Simulation summary

compound & symmetry & theory & result & observed \\
\hline
4H-PbI₂ & - & HSE06 with spin-orbit coupling & proportion of conduction band edge spin polarization along one axis, HSE06 hybrid functional 50 %; HSE06 spin splitting at the conduction band minimum 0.000 meV; HSE06+SOC band gap 2.02 eV; proportion of spin along one axis at the top of the valence band (HSE06 functional) 50 %; HSE06 spin-splitting energy ΔE at the VBM 1 meV; HSE06 Rashba coefficient α_R at the CBM 0.10 eV Å & PbI2 (P63mc): optical gap = 2.55 eV (nanostructure, 4 nm, 4 K, exciton photoluminescence peak wavelength) \\
trigonal Bi₂InAlSe₆ & P3m1, #156 & HSE06 with spin-orbit coupling & proportion of conduction band edge spin polarization along one axis, HSE06 hybrid functional 50 %; HSE06 spin splitting at the conduction band minimum 75 meV; HSE06+SOC band gap 0.67 eV; HSE06 spin-splitting energy ΔE at the VBM 118 meV; HSE06 Rashba coefficient α_R at the CBM 1.16 eV Å; overall uniaxial spin fraction at the conduction band minimum in HSE06 50 % & - \\